Computed values

We ran LDA on TlSe-type thallium indium selenide and found that its isotropic shear modulus is 16.9 GPa, its isotropic Young's modulus is 43.8 GPa, its isotropic Poisson's ratio is 0.294, its elastic constant C11 is 53.9 GPa, its elastic constant C12 is 21.7 GPa and its elastic constant C13 is 22.1 GPa. In the lab, it shows a C11 of 42.11 GPa (single crystal, ultrasonic pulse-echo overlap), a C12 of 12.59 GPa (single crystal, ultrasonic pulse-echo overlap) and a C13 of 8.93 GPa (single crystal, ultrasonic pulse-echo overlap).

When yttrium gallium garnet (YGG) is calculated with revTPSS, the isotropic shear modulus is 81.7 GPa, the isotropic Young's modulus is 210 GPa, the isotropic Poisson's ratio is 0.288, the elastic constant C11 is 267 GPa, the elastic constant C12 is 114 GPa and the elastic constant C13 is 114 GPa. In the lab, it shows a shear modulus of 92 GPa (garnet, single crystal, average from measured elastic constants, Brillouin scattering), a Young's modulus of 235 GPa (garnet, single crystal, average from measured elastic constants, Brillouin scattering), a Poisson's ratio of 0.28 (garnet, single crystal, average from measured elastic constants, Brillouin scattering), a C11 of 287 GPa (single crystal) and a C12 of 117 GPa (garnet).

We ran r²SCAN+U on Co3Al2Si3O12 (space group Ia-3d) and found that its isotropic shear modulus is 94.9 GPa, its isotropic Young's modulus is 244 GPa, its isotropic Poisson's ratio is 0.283, its elastic constant C11 is 318 GPa, its elastic constant C12 is 122 GPa and its elastic constant C13 is 122 GPa.

We ran revPBE on rock salt yttrium monoantimonide (space group Fm-3m, cubic) and found that its isotropic shear modulus is 34.2 GPa, its isotropic Young's modulus is 85.6 GPa, its isotropic Poisson's ratio is 0.251, its elastic constant C11 is 136 GPa, its elastic constant C12 is 18.0 GPa and its elastic constant C13 is 18.0 GPa.

We ran PBE+U on orthorhombic gadolinium ferrite (space group Pnma, orthorhombic) and found that its isotropic shear modulus is 75.5 GPa, its isotropic Young's modulus is 197 GPa, its isotropic Poisson's ratio is 0.305, its elastic constant C11 is 269 GPa, its elastic constant C12 is 128 GPa and its elastic constant C13 is 127 GPa.

We ran optB86b-vdW on CrAs (space group Pnma) and found that its isotropic shear modulus is 74.0 GPa, its isotropic Young's modulus is 176 GPa, its isotropic Poisson's ratio is 0.191, its elastic constant C11 is 184 GPa, its elastic constant C12 is 68.5 GPa and its elastic constant C13 is 63.4 GPa.

We ran rVV10 on C15 CaAl<sub>2</sub> and found that its isotropic shear modulus is 41.8 GPa, its isotropic Young's modulus is 101 GPa, its isotropic Poisson's ratio is 0.210, its elastic constant C11 is 115 GPa, its elastic constant C12 is 29.9 GPa and its elastic constant C13 is 29.9 GPa. Experimentally, CaAl2 (Fd-3m) has a Young's modulus of 85.5 GPa (nanoindentation) and a C11 of 97 GPa.

We ran r²SCAN on orthorhombic YCu<sub>2</sub> (space group Imma, orthorhombic) and found that its isotropic shear modulus is 18.5 GPa, its isotropic Young's modulus is 51.7 GPa, its isotropic Poisson's ratio is 0.401, its elastic constant C11 is 134 GPa, its elastic constant C12 is 65.1 GPa and its elastic constant C13 is 95.6 GPa.

We ran MS2 on rhombohedral tetraboron carbide (space group R-3m, rhombohedral) and found that its isotropic shear modulus is 192 GPa, its isotropic Young's modulus is 454 GPa, its isotropic Poisson's ratio is 0.186, its elastic constant C11 is 534 GPa, its elastic constant C12 is 118 GPa and its elastic constant C13 is 77.1 GPa. Experimentally, it has a shear modulus of 190 GPa (300 K), a Young's modulus of 448 GPa (293 K) and a Poisson's ratio of 0.165 (ceramic).

When monoclinic HfB<sub>2</sub>O<sub>5</sub> (space group P2<sub>1</sub>/c, monoclinic) is calculated with PBE+D3, the isotropic shear modulus is 139 GPa, the isotropic Young's modulus is 345 GPa, the isotropic Poisson's ratio is 0.245, the elastic constant C11 is 394 GPa, the elastic constant C12 is 137 GPa and the elastic constant C13 is 104 GPa.

We ran r²SCAN on cubic Laves phase ZrMo<sub>2</sub> and found that its isotropic shear modulus is 60.5 GPa, its isotropic Young's modulus is 164 GPa, its isotropic Poisson's ratio is 0.360, its elastic constant C11 is 266 GPa, its elastic constant C12 is 161 GPa and its elastic constant C13 is 161 GPa. When it is measured, the shear modulus is 66.1 GPa (longitudinal and transverse sound velocities).

When cubic boron nitride is calculated with r²SCAN0, the isotropic shear modulus is 425 GPa, the isotropic Young's modulus is 950 GPa, the isotropic Poisson's ratio is 0.118, the elastic constant C11 is 866 GPa, the elastic constant C12 is 189 GPa and the elastic constant C13 is 189 GPa. When it is measured, the shear modulus is 399 GPa (zincblende, single crystal, Brillouin scattering), the Young's modulus is 850 GPa (cubic, ceramic, 298 K), the Poisson's ratio is 0.12 (cubic, polycrystal, 298 K), the C11 is 820 GPa (cubic, 298 K) and the C12 is 190 GPa (cubic, 298 K).

We ran revPBE on B2 TiFe and found that its isotropic shear modulus is 97.0 GPa, its isotropic Young's modulus is 248 GPa, its isotropic Poisson's ratio is 0.276, its elastic constant C11 is 372 GPa, its elastic constant C12 is 90.8 GPa and its elastic constant C13 is 90.8 GPa. When it is measured, the C11 is 310 GPa (B2 (CsCl type), ultrasonic resonance and velocity) and the C12 is 86 GPa (B2 (CsCl type), ultrasonic resonance and velocity).

We ran vdW-DF3-opt2 on B1 titanium(IV) carbide and found that its isotropic shear modulus is 187 GPa, its isotropic Young's modulus is 454 GPa, its isotropic Poisson's ratio is 0.211, its elastic constant C11 is 546 GPa, its elastic constant C12 is 119 GPa and its elastic constant C13 is 119 GPa. In experiments on it, the shear modulus is 182 GPa (cubic, polycrystal, 293 K, isotropic average from single-crystal data), the Young's modulus is 460 GPa (293 K), the Poisson's ratio is 0.17 (sound velocity), the C11 is 500 GPa (cubic, single crystal, 298 K) and the C12 is 110 GPa (single crystal).

When Cu2CeSi2 (space group I4/mmm) is calculated with AM05, the isotropic shear modulus is 81.6 GPa, the isotropic Young's modulus is 202 GPa, the isotropic Poisson's ratio is 0.239, the elastic constant C11 is 232 GPa, the elastic constant C12 is 58.7 GPa and the elastic constant C13 is 93.4 GPa.

When orthorhombic perovskite NaOsO<sub>3</sub> is calculated with vdW-DF2, the isotropic shear modulus is 83.2 GPa, the isotropic Young's modulus is 209 GPa, the isotropic Poisson's ratio is 0.257, the elastic constant C11 is 251 GPa, the elastic constant C12 is 69.8 GPa and the elastic constant C13 is 124 GPa.

We ran PBEsol on baryte (barium sulphate) and found that its isotropic shear modulus is 14.5 GPa, its isotropic Young's modulus is 40.1 GPa, its isotropic Poisson's ratio is 0.384, its elastic constant C11 is 96.3 GPa, its elastic constant C12 is 49.2 GPa and its elastic constant C13 is 36.7 GPa. Experiment gives BaSO4 (Pnma) a shear modulus of 22.8 GPa (barite, isotropic polycrystal average), a Young's modulus of 57.8 GPa (barite, polycrystal, natural massive barite) and a Poisson's ratio of 0.32 (barite, isotropic polycrystal average).

We ran PBE0 on rock-salt SrSe (space group Fm-3m) and found that its isotropic shear modulus is 29.2 GPa, its isotropic Young's modulus is 71.9 GPa, its isotropic Poisson's ratio is 0.229, its elastic constant C11 is 101 GPa, its elastic constant C12 is 16.0 GPa and its elastic constant C13 is 16.0 GPa.

We ran LDA on cubic gadolinium hexaboride (space group Pm-3m, cubic) and found that its isotropic shear modulus is 103 GPa, its isotropic Young's modulus is 260 GPa, its isotropic Poisson's ratio is 0.263, its elastic constant C11 is 501 GPa, its elastic constant C12 is 23.9 GPa and its elastic constant C13 is 23.9 GPa. In experiments on it, the Young's modulus is 209 GPa (polycrystal, 96.7% dense), the C11 is 467 GPa (single crystal, 200 K, ultrasonic) and the C12 is 51 GPa (single crystal, 200 K, ultrasonic).

We ran vdW-DF2 on chalcopyrite zinc tin diarsenide and found that its isotropic shear modulus is 25.2 GPa, its isotropic Young's modulus is 62.6 GPa, its isotropic Poisson's ratio is 0.244, its elastic constant C11 is 63.1 GPa, its elastic constant C12 is 29.6 GPa and its elastic constant C13 is 29.4 GPa. As measured, ZnSnAs2 (I-42d) has a Young's modulus of 97.7 GPa.

We ran optB86b-vdW on B2 caesium chloride and found that its isotropic shear modulus is 12.1 GPa, its isotropic Young's modulus is 30.1 GPa, its isotropic Poisson's ratio is 0.245, its elastic constant C11 is 38.9 GPa, its elastic constant C12 is 10.1 GPa and its elastic constant C13 is 10.1 GPa. When it is measured, the shear modulus is 10.1 GPa (298 K, Hill average of single-crystal elastic constants, ultrasonic), the Young's modulus is 25 GPa (cubic, polycrystal, 293 K), the Poisson's ratio is 0.27 (cubic, polycrystal, 293 K), the C11 is 36.4 GPa (cesium chloride) and the C12 is 8.9 GPa (CsCl structure, 298 K, adiabatic).

We ran r²SCAN0 on LaRu4P12 (space group Im-3) and found that its isotropic shear modulus is 120 GPa, its isotropic Young's modulus is 297 GPa, its isotropic Poisson's ratio is 0.241, its elastic constant C11 is 341 GPa, its elastic constant C12 is 116 GPa and its elastic constant C13 is 116 GPa.

We ran PBE+D3 on B1 silver monochloride and found that its isotropic shear modulus is 7.83 GPa, its isotropic Young's modulus is 22.3 GPa, its isotropic Poisson's ratio is 0.426, its elastic constant C11 is 71.6 GPa, its elastic constant C12 is 39.5 GPa and its elastic constant C13 is 39.5 GPa. As measured, AgCl (Fm-3m) has a shear modulus of 8.1 GPa (rock salt, 300 K, Hill average of single-crystal constants, ultrasonic pulse), a Young's modulus of 20 GPa, a Poisson's ratio of 0.41 (cerargyrite), a C11 of 60.1 GPa (single crystal, 293 K, ultrasonic) and a C12 of 36 GPa (single crystal, 298 K).

We ran AM05 on zinc-blende BP (space group F-43m) and found that its isotropic shear modulus is 164 GPa, its isotropic Young's modulus is 371 GPa, its isotropic Poisson's ratio is 0.132, its elastic constant C11 is 346 GPa, its elastic constant C12 is 79.4 GPa and its elastic constant C13 is 79.4 GPa. In the lab, it shows a shear modulus of 136 GPa, a Young's modulus of 362 GPa (polycrystal, nanoindentation), a Poisson's ratio of 0.19, a C11 of 354 GPa (single crystal, picosecond interferometry at room temperature) and a C12 of 83 GPa (single crystal, picosecond interferometry at room temperature).